L21 Mn2VAl
functional: PBE+D3
lattice constant a: 5.749 Å
expt.: a = 5.897 Å

carobbiite (potassium fluoride)
functional: HSE06+D3
Debye temperature: 342 K
expt.: Debye temperature 332.8 K (NaCl structure, 0 K, from elastic constants, low-temperature limit)

Co2Si [Pnma]
functional: vdW-DF3-opt2
lattice constant a: 4.851 Å
lattice constant b: 3.690 Å
lattice constant c: 7.009 Å
expt.: a = 4.918, b = 3.738, c = 7.109 Å (diffraction, on the paper's own axes)

hauerite (manganese disulfide) [Pa-3]
functional: HSEsol
elastic constant C33: 130 GPa
elastic constant C44: 36.4 GPa
elastic constant C66: 36.4 GPa

V2CAs [P63/mmc]
functional: MS2
spin moment of V: 0.00 μB

cesium tetrachloromercurate [Pnma]
functional: optB88-vdW
volume: 34.9 Å³ per atom
expt.: volume 35.38 Å³/atom (diffraction)

orthorhombic yttrium fluoride [Pnma]
functional: RPBE
calculated band gap: 7.56 eV

monoclinic cadmium metasilicate
functional: AM05
lattice constant a: 7.001 Å
lattice constant b: 7.295 Å
lattice constant c: 15.125 Å
cell angle β: 95.23 degrees
expt.: a = 6.946, b = 7.256, c = 15.07 Å (on the paper's own axes)

Tl2CeP2S7 [P21/c]
functional: revPBE+D3
remark: D3 may have made this false; it relaxed far from the starting structure
lattice constant a: 9.819 Å
lattice constant b: 6.717 Å
lattice constant c: 19.860 Å
cell angle β: 110.02 degrees

tetragonal Mn2Sb [P4/nmm]
functional: HSE06
net magnetic moment: 0.29 μB per atom
expt.: net moment 0.58 μB/atom (roughly, on a bulk sample)

rhombohedral lanthanum aluminate
functional: r2SCAN
lattice constant a: 5.366 Å
lattice constant c: 13.105 Å
expt.: a = 3.793 Å (perovskite, pseudocubic perovskite cell)

Lu2O3 [Ia-3]
functional: vdW-DF3-opt2
lattice constant a: 10.379 Å
expt.: a = 10.39 Å (D5_3 (bixbyite type), diffraction)

orthorhombic lanthanum gallate
functional: PBEsol
remark: of the electrons alone, at long wavelengths
refractive index: 2.25
birefringence: 0.0336

palladium thiophosphate [P-3m1], using the r2SCAN-rVV10 relaxed structure
functional: r2SCAN0
calculated least direct gap: 3.68 eV

NbPt3 [P21/m]
functional: r2SCAN-L
lattice constant a: 4.929 Å
lattice constant b: 5.605 Å
lattice constant c: 9.403 Å
cell angle β: 100.61 degrees
expt.: b = 5.537 Å (on the paper's own axes)

Heusler Co2FeSi
functional: r2SCANh
spin moment of Co: 1.57 μB
spin moment of Fe: 3.23 μB
expt.: ordered moment 1.2 μB (L2_1 full Heusler, for Co, 300 K, XMCD at L2), ordered moment 2.6 μB (L2_1 full Heusler, for Fe, 300 K, XMCD at L2)

AsSeI [P21/c]
functional: B3LYP
remark: it relaxed far from the starting structure
calculated band gap: 3.27 eV

olivine-type lithium nickel phosphate
functional: r2SCAN+D3
remark: the highest of several in any direction; with HSE06's ε∞
LO phonon at Γ: 1185 cm⁻¹

orthorhombic OsB2 [Pmmn]
functional: r2SCAN
lattice constant a: 2.877 Å
lattice constant b: 4.684 Å
lattice constant c: 4.076 Å
expt.: a = 2.873 Å (powder XRD, on the paper's own axes)

K2Mn(SO4)2·2H2O [P-1]
functional: r2SCAN0
spin moment of Mn: 4.32 μB

CaCuP2O7 [P21/c]
functional: r2SCAN0
calculated least direct gap: 5.85 eV

RbInS2 [C2/c]
functional: r2SCAN+rVV10
lattice constant a: 11.079 Å
lattice constant b: 11.079 Å
lattice constant c: 15.595 Å
cell angle β: 100.26 degrees
expt.: a = 11.065, b = 11.064, c = 15.58 Å (single crystal, 153 K, single-crystal X-ray diffraction, on the paper's own axes)

polydymite (trinickel tetrasulfide)
functional: revPBE+D3
remark: D3 may have made this false
lattice constant a: 9.329 Å
expt.: a = 9.48 Å

lithium orthoborate [P21/c]
functional: BLYP
remark: of the electrons alone, at long wavelengths
refractive index: 1.60
birefringence: 0.0828